Within RPBE, Mg4AlNbO8 (I-4) (+1.12% shear strain between [001] and [100]) is found to have a calculated bandgap energy of 3.67 eV.
Within PBE, N2SZr2 (#194) (sheared by +2.25% between the [1-100] and [11-20] axes) is found to have a calculated bandgap energy of 0.62 eV. Measurements on N2SZr2 (P63/mmc) find an optical gap of 2.9 eV (film, nanostructure, 99 nm, ellipsometry).
Within HSE06@PBE, ordered Ga1.5In0.5O3 (#146) is found to have a calculated bandgap energy of 3.77 eV. In experiments on Ga1.5In0.5O3 (alloy), the band gap is 4.55 eV (film).
AlBi2Cu12Zn (#187) was studied in r2SCAN, where its calculated bandgap energy equals 0.00 eV.